Simulation summary

Compound  Symmetry  System  Functional  Remark  Result  measured
indium gallium nitride (In2GaN3)  #36  -  GGA-PBE  -  atomic volume 14 Å^3/atom  -
ordered In0.5Ga0.5Se  -  2D sheet  GGA-PBE  -  calculated energy gap 1.4 eV  -
sulfur  #55  +2% uniaxial deformation along [001], cell otherwise fixed  DFT-LDA  doubtful  strain-induced change in total energy 5.941 meV/atom  -
Rb3TaO8  I-42m  +1.2% uniaxial strain along [100]  DFT-LDA  -  atomic volume 15 Å^3/atom  unstrained Rb3TaO8 (I-42m): volume = 16.76 Å³/atom (diffraction)
Pt4Ni2CuAgAl8  #44  -  PET-OMat-S (machine-learned potential)  -  atomic volume 14 Å^3/atom  -
tantalum niobium carbide (Ta4Nb3C7)  #166  under biaxial strain of +1.5% in the (0001) plane  PET-MAD-S 1.6 (machine-learned potential)  -  strain-induced change in total energy 5.285 meV/atom; average of the two in-plane principal stresses (tension taken as positive) 5.130 GPa  -
L12 MgAg3  #221  -  AM05  -  atomic volume 17 Å^3/atom  volume = 17.34 Å³/atom (diffraction)
W2S3Te  P3m1  -1% uniaxial strain along [1-100]  PBE0@PBE  -  calculated energy gap 1.8 eV  -
ordered AlP0.75Sb0.25  #8  keeping the Ga4P3Sb lattice  GGA-PBEsol  without LO-TO splitting  highest Γ-point phonon frequency 442 cm-1  -
nickel oxide  #166  -  MACE-MPA-0 (machine-learned potential)  -  atomic volume 10 Å^3/atom  NiO (Fm-3m): volume = 9.08 Å³/atom (diffraction)
TiZrCN  P4/mmm  -  r²SCAN  -  unit-cell edge length a 3.206 Å; cell length c 4.435 Å; calculated density 6.016 g cm⁻³; average nearest-neighbor distance 2.218 Å; minimum distance from N to its nearest neighbors 2.218 Å; maximum distance from N to its first-shell neighbors 2.267 Å  -
La2AgGe3Si3  #38  -  SevenNet-0 (machine-learned potential)  -  E_f -0.3 eV/atom  -
SrTiNi2As2  R3m  -  vdW-DF-cx  -  E_f -0.7 eV/atom  -
WVS3Te  #156  -  DFT-LDA  -  average DOS within approximately ±0.2 eV of the Fermi level 0.560 states/eV per atom; maximum local spin moment 0.018 μB  -
SnGe2O6  #21  -  DFT-LDA  -  atomic volume 18 Å^3/atom  -
Pb4SnSe5  I4/mmm  -0.8% biaxial strain in the (001) plane  DFT-LDA  -  atomic volume 27 Å^3/atom  -
nevskite (BiSe)  P-3m1  +1% biaxial strain in the (0001) plane  GFN1-xTB (tight binding)  -  atomic volume 27 Å^3/atom  unstrained BiSe (Fm-3m): volume = 26.87 Å³/atom (diffraction)
1T-titanium diselenide  #164  under biaxial strain of +0.5% in the (0001) plane  PBE+D3(BJ)  -  lattice strain perpendicular to the (0001) planes -0.256 %  -
InGaAlAs3  Cm  -  HSE06@PBE  -  calculated energy gap 1.3 eV  -
Nb2Se5  C2/m  -  GGA-PBE  -  B_0 22 GPa  -
hafnium titanium molybdenum nitride (Hf2Ti3Mo3N8)  #6  -  PET-MAD-S 1.6 (machine-learned potential)  -  atomic volume 10 Å^3/atom  -
SrSbSe2Br  -  2D sheet  GGA-PBE  -  work function φ 4.6 eV  -
CoAl3  Pm-3m  +1.2% uniaxial strain along [111]  GGA-PBEsol  -  atomic volume 13 Å^3/atom  -
barium zirconium titanium oxide (Ba2ZrTiO6)  #25  under biaxial strain of -3% in the (001) plane  rigid-ion Morse (force field)  doubtful  atomic volume 13 Å^3/atom  -